Calculated properties

formula	space group	system	theory	remark	result	observed
BiAu₂S₃	#14	-	PET-OMat-S (machine-learned potential)	-	softest optical mode frequency at q = 0 (negative if unstable) 20.62 cm^-1	-
ZrSn₄Se₁₀	#164	using the Sn₄GeSe₁₀ cell parameters	PBE+D3(BJ)	-	average nearest-neighbor distance 2.709 Å; ⟨d_NN⟩ (Zr site, 6-fold coordination) 2.693 Å	-
AlGa₃In₄N₈	#81	biaxially strained by +3% in the (001) plane, cell otherwise fixed	MACE-MPA-0 (machine-learned potential)	-	ΔE vs. the undeformed cell 20.87 meV/atom; average in-plane normal stress (+ tensile, − compressive) 7.784 GPa	-
MgGe₂ZnO₄	#156	-	DFT (PBEsol)	-	average volume per atom 14 Å³/atom	-
NbVO₄	#60	-	SevenNet-0 (machine-learned potential)	-	average volume per atom 11 Å³/atom	-
MoWTe₄	-	2D form	DFT (PBEsol)	-	theoretical energy band gap 1.2 eV	-
Ca₃AsBiO₇	#107	-	WC	-	density of states N(E) averaged over approximately E_F ± 0.4 eV 0.119 states/eV per atom	-
Ga₂InP₂Sb	#44	-	PET-OMat-S (machine-learned potential)	without LO-TO splitting	highest-frequency Γ mode without LO–TO splitting 337 cm^-1	-
Al₃P₂As	#156	-	DFT (PBE)	-	hole conductivity effective mass (directional harmonic mean) 0.311 m_e	-
Pd₃Fe	#221	using the FeCo₃ cell parameters	DFT (PBE)	without LO-TO splitting	highest-frequency Γ mode without LO–TO splitting 374 cm^-1	-
CuFeOS	Pm	-	DFT (PBEsol)	-	magnetic moment 0.0 Bohr magnetons per atom	-
WS₃	#221	-	SevenNet-l3i5 (machine-learned potential)	doubtful: it includes the strain energy of another functional's geometry	ΔE (vs. P4/nmm phase) 158.6 meV/atom	-
AlGa₃O₆	#8	-1% [010] uniaxial strain	DFT-LDA	-	electron effective mass m* 0.28 m_e	-
Al₃GaP₂As₂	#156	-	DFT (PBEsol)	-	softest optical mode frequency at q = 0 (negative if unstable) 55.20 cm^-1; orientationally averaged electronic relative permittivity ε_r,∞ 9.701; direction-averaged n(0) 3.115	-
SnPbCs₄Se₆	#8	-	DFT-LDA	-	E_f -0.9 eV atom⁻¹	-
Al₂CuAg	#160	biaxial ε_∥ = -2%, (112̄0) plane	DFT (PBE)	-	theoretical energy band gap 0.0 eV	-
Cr₂Ta₅WN₈	#12	ferromagnetic	DFT (PBEsol)	-	density of states N(E) averaged over approximately E_F ± 0.4 eV 0.429 states/eV per atom; spin polarization near E_F -0.84 %; highest spin moment of any atom 0.539 μ_B	-
SrCl₂	#58	using the CaCl₂ cell parameters	r2SCAN+D3(BJ)-ATM	-	theoretical minimum direct band gap 6.143 eV	unstrained SrCl2 (Fm-3m): band gap 7.5 eV (Cl K and L2)
wurtzite SiC	-	starting from the wurtzite structure	DFT (PBE)	-	ΔE (vs. P3m1 phase) 3.67 meV/atom	-
Al₃As₂Sb	#156	-	PBE+D3	-	E_f -0.3 eV atom⁻¹	-
MoWTaS₆	#156	-	DFT-LDA	doubtful: it includes the strain energy of another functional's geometry	E_f -1.1 eV atom⁻¹	-
Hf₂N	#136	-	DFT (PBE)	-	density of states N(E) averaged over approximately E_F ± 0.2 eV 0.428 states/eV per atom	-
InGaAl2P4	Pm	Pm order with 46% unlike pairs	DFT-LDA	-	average volume per atom 21 Å³/atom	-
C	#227	-	HSE03	-	theoretical energy band gap 5.1 eV	band gap 5.4 eV (diamond, 300 K)